Computed values

## FeP4O12 in P21, No. 4
r²SCAN+U results
volume: 14.5 Å3/atom

## barium thorium plutonium sulfide (Ba2ThPuS6) in P21/c, No. 14
r²SCAN+rVV10 results
volume: 28.6 Å3/atom

## Ba2ZrSeS3 in Immm, No. 71
r²SCAN+rVV10 results
volume: 28.9 Å3/atom

## HfPtAu in P4/nmm
r2SCAN meta-GGA results
volume: 17.8 Å3/atom

## sodium cerium praseodymium sulfide (Na2CePrS4) in P2/m, No. 10
r2SCAN meta-GGA results
volume: 24.9 Å3/atom

## NbO2F in Imma, No. 74
r2SCAN meta-GGA results
volume: 15.2 Å3/atom

## CrNi6Pd in P4/mmm
r2SCAN meta-GGA results
volume: 11.4 Å3/atom

## Sc-Mg-Ag-Au compound ScMgAgAu in F-43m, No. 216
r2SCAN meta-GGA results
volume: 18.5 Å3/atom

## rubidium platinum neptunium oxide (Rb2PtNpO6) in I4/mmm, No. 139
r2SCAN meta-GGA results
volume: 16.9 Å3/atom

## PaHBr6 in P-1
r²SCAN+rVV10 results
volume: 31.4 Å3/atom

## Ta-Ni-Rh compound Ta2NiRh2 in Cmc21, No. 36
r2SCAN meta-GGA results
volume: 15.0 Å3/atom

## lithium thallium neptunium fluoride (Li2Tl3NpF9) in P-3m1, No. 164
r2SCAN meta-GGA results
volume: 15.5 Å3/atom

## Mn-Ni-Ir compound Mn2NiIr in I-4m2, No. 119
r2SCAN meta-GGA results
volume: 13.0 Å3/atom

## Sc-Mg-Pd compound Sc2Mg3Pd4 in P-3m1, No. 164
r2SCAN meta-GGA results
volume: 17.3 Å3/atom

## Sr-Ca-Mg-Au compound SrCa2MgAu4 in R-3m, No. 166
r2SCAN meta-GGA results
volume: 23.6 Å3/atom

## LaRh3SiB in Cmcm, No. 63
r2SCAN meta-GGA results
volume: 16.6 Å3/atom

## Sc-Ga compound Sc13Ga2 in P-1, No. 2
r2SCAN meta-GGA results
volume: 23.4 Å3/atom

## SrPtSn2Si in I4mm
r2SCAN meta-GGA results
volume: 23.4 Å3/atom

## Ra3SrCa2W2O12 in R3, No. 146
r2SCAN meta-GGA results
volume: 15.0 Å3/atom

## Hf-Rh-Ag compound HfRh2Ag in P4/mmm, No. 123
r2SCAN meta-GGA results
volume: 15.8 Å3/atom

## EuTiSiO5 in C2/c, No. 15
r2SCAN meta-GGA results
volume: 12.0 Å3/atom

## silver palladium telluride (Ag3Pd3Te8) in R-3m, No. 166
r²SCAN+rVV10 results
volume: 27.0 Å3/atom

## Li2TiOS2 in P21/c, No. 14
r2SCAN meta-GGA results
volume: 16.9 Å3/atom

## zirconium rhodium silicide (ZrRh3Si2) in C2/m, No. 12
r2SCAN meta-GGA results
volume: 15.1 Å3/atom

## CsICl4 in C2/c
r²SCAN+rVV10 results
volume: 32.7 Å3/atom

## lithium copper thorium sulfide (LiCuThS3) in Cmcm, No. 63
r2SCAN meta-GGA results
volume: 21.4 Å3/atom

## Ti-Fe-Al compound TiFe4Al in F-43m, No. 216
r2SCAN meta-GGA results
volume: 12.8 Å3/atom

## ordered Mg0.5Zn0.5 in Cmmm, No. 65
r2SCAN meta-GGA results
volume: 17.4 Å3/atom

## C13H12N4O2 in P-1
r²SCAN+rVV10 results
volume: 9.2 Å3/atom

## lithium magnesium uranium selenide (Li3Mg2USe6) in C2/m, No. 12
r2SCAN meta-GGA results
volume: 21.3 Å3/atom

## antiperovskite Ca3PbO
r2SCAN meta-GGA results
volume: 22.6 Å3/atom
lab value: volume = 22.77 Å³/atom (diffraction)

## SiBr2Cl2 in C2/c, No. 15
r²SCAN+rVV10 results
volume: 30.4 Å3/atom